Calculated properties

formula; symmetry; system; theory; result; expt.
intermetallic TiTaAl2; #139; -; PET-OMAD-S (machine-learned potential); "shear modulus (Hill average) 71.70 GPa; Young's modulus (Hill average) 181.7 GPa; elastic constant C11 169.2 GPa; elastic constant C12 125.0 GPa; elastic constant C13 88.57 GPa; elastic constant C33 227.6 GPa"; -
rocksalt LiCl; #225; -; PBEsol; "shear modulus (Hill average) 23.95 GPa; Young's modulus (Hill average) 58.66 GPa; elastic constant C11 64.56 GPa; elastic constant C12 20.94 GPa; elastic constant C44 25.50 GPa; Poisson's ratio (Hill average) 0.225"; shear modulus 19.3 GPa, Young's modulus 47.97 GPa (NaCl structure, polycrystal, 298 K, Voigt-Reuss-Hill average of single-crystal constants, from single-crystal elastic constants), C11 49.27 GPa (single crystal, 300 K), C12 23.1 GPa (single crystal, 300 K), C44 24.95 GPa (B1, single crystal, 298 K, adiabatic), Poisson's ratio 0.245 (298 K)
titanium tungsten nitride (TiWN); #156; -; MACE-MPA-0 (machine-learned potential); "shear modulus (Hill average) 41.48 GPa; Young's modulus (Hill average) 116.1 GPa; elastic constant C11 300.9 GPa; elastic constant C12 108.0 GPa; elastic constant C13 136.5 GPa; elastic constant C33 400.9 GPa"; -
zinc-blende GaN; F-43m; -; SevenNet-0 (machine-learned potential); "shear modulus (Hill average) 85.05 GPa; Young's modulus (Hill average) 221.0 GPa; elastic constant C11 248.1 GPa; elastic constant C12 151.1 GPa; elastic constant C44 123.8 GPa; Poisson's ratio (Hill average) 0.299"; "C11 285 GPa (4.7 K, picosecond acoustics); GaN (F-43m): Young's modulus 293 GPa (film, Berkovich nanoindentation), C12 149 GPa (film, 515 nm, 295 K, surface Brillouin scattering), C44 157.7 GPa (film, 515 nm, 295 K, surface Brillouin scattering); GaN (P63mc): shear modulus 118 GPa, Poisson's ratio 0.23 (biaxial strain, survey of literature data, x-ray lattice strain)"
hafnium vanadium tungsten carbide (HfVWC2); #160; -; MACE-MPA-0 (machine-learned potential); "shear modulus (Hill average) 98.02 GPa; Young's modulus (Hill average) 261.2 GPa; elastic constant C11 418.1 GPa; elastic constant C12 166.8 GPa; elastic constant C13 190.0 GPa; elastic constant C33 412.1 GPa"; -
Mg8Si3Ge; #221; -; PBEsol; "shear modulus (Hill average) 43.74 GPa; Young's modulus (Hill average) 103.8 GPa; highest zone-centre vibration of the computed cell 327.2 cm⁻¹; energy of mixing from Mg2Si and Mg2Ge in the Fm-3m structure 0.059 meV/atom; Poisson's ratio (Hill average) 0.187; longitudinal speed of sound in a polycrystal 7.029 km/s"; -
AuPd2In; P3m1; -; PET-OMat-S (machine-learned potential); "shear modulus (Hill average) 24.39 GPa; Young's modulus (Hill average) 68.26 GPa; elastic constant C11 123.6 GPa; elastic constant C12 96.40 GPa; elastic constant C13 102.6 GPa; elastic constant C33 197.8 GPa"; -
Na4IF3; #221; -; PET-OMAD-S (machine-learned potential); "shear modulus (Hill average) 16.29 GPa; Young's modulus (Hill average) 41.09 GPa; highest zone-centre vibration of the computed cell 353.5 cm⁻¹; Poisson's ratio (Hill average) 0.261; longitudinal speed of sound in a polycrystal 4.190 km/s; transverse speed of sound in a polycrystal 2.383 km/s"; -
indium gallium aluminum antimonide (In2GaAlSb4); #111; -; PET-OMAD-S (machine-learned potential); "shear modulus (Hill average) 23.22 GPa; Young's modulus (Hill average) 59.20 GPa; elastic constant C11 63.74 GPa; elastic constant C12 33.03 GPa; elastic constant C13 33.98 GPa; elastic constant C33 65.21 GPa"; -
lithium carbide (LiC); #71; (001) in-plane biaxial strain of +1.6%; PBEsol; "shear modulus (Hill average) 28.74 GPa; Young's modulus (Hill average) 69.45 GPa; energy relative to the unstrained cell 2.090 meV/atom; mean in-plane stress, positive in tension 1.941 GPa; Poisson's ratio (Hill average) 0.208"; -
Mg2TeSe; #8; -; PET-OMAD-S (machine-learned potential); "shear modulus (Hill average) 12.13 GPa; Young's modulus (Hill average) 32.93 GPa; highest zone-centre vibration of the computed cell 288.1 cm⁻¹; energy of mixing from MgTe and MgSe in the P63mc structure 16.9 meV/atom; Poisson's ratio (Hill average) 0.357; longitudinal speed of sound in a polycrystal 3.905 km/s"; -
Na5Li3Te4; P-43m; -; PET-OMAD-S (machine-learned potential); "shear modulus (Hill average) 9.33 GPa; Young's modulus (Hill average) 24.45 GPa; highest zone-centre vibration of the computed cell 270.1 cm⁻¹; energy of mixing from Li2Te and Na2Te in the Fm-3m structure 38.59 meV/atom; Poisson's ratio (Hill average) 0.310; longitudinal speed of sound in a polycrystal 3.289 km/s"; -
elpasolite BiAgCs2Cl6; -; -; PBEsol; "shear modulus (Hill average) 10.08 GPa; Young's modulus (Hill average) 27.20 GPa; elastic constant C11 48.80 GPa; elastic constant C12 20.88 GPa; elastic constant C44 8.08 GPa"; C11 42.8 GPa (single crystal, 293 K, Brillouin light scattering), C12 21.2 GPa (single crystal, 293 K, Brillouin light scattering), C44 8.6 GPa (give or take 1, at 293 K, by Brillouin light scattering, on a single crystal)
intermetallic AgCuAl; #156; -; PET-OMAD-S (machine-learned potential); "shear modulus (Hill average) 51.33 GPa; Young's modulus (Hill average) 133.4 GPa; elastic constant C11 173.8 GPa; elastic constant C12 87.42 GPa; elastic constant C13 66.29 GPa; elastic constant C33 208.3 GPa"; -
barium magnesium antimonide (BaMg2Sb2); #12; -; PBEsol; "shear modulus (Hill average) 25.75 GPa; Young's modulus (Hill average) 63.48 GPa; Poisson's ratio (Hill average) 0.233; longitudinal speed of sound in a polycrystal 4.049 km/s; transverse speed of sound in a polycrystal 2.390 km/s; elastic Debye temperature 249.3 K"; -
wurtzite BP; -; (11-20) in-plane biaxial strain of -2.4%; PBEsol; "shear modulus (Hill average) 171.7 GPa; Young's modulus (Hill average) 399.9 GPa; energy relative to the unstrained cell 19.88 meV/atom; mean in-plane stress, positive in tension -11.89 GPa; Poisson's ratio (Hill average) 0.165"; unstrained BP (F-43m): shear modulus 136 GPa, Young's modulus 324 GPa, Poisson's ratio 0.19